Computed values

(010) ZrTaMo surface (space group Cmmm), 6.9 Å thick layer | RPBE | E_vac − E_F: 4.17 eV
Bi2Sb2STe2Se3 (space group Pm) | PBE+D3 (remark: doubtful: the gap is so narrow that the bands may be inverted) | harmonic average of the effective mass of holes over crystal directions: 0.151 m₀
(11-20) InAlN2 surface (space group R3m), 10.0 Å thick layer | PBE | electron affinity (EA): 4.33 eV
β-Mn2V2O7 | LDA | volume: 11.5 Å^3/atom [experiment: volume = 12.85 Å³/atom (diffraction)]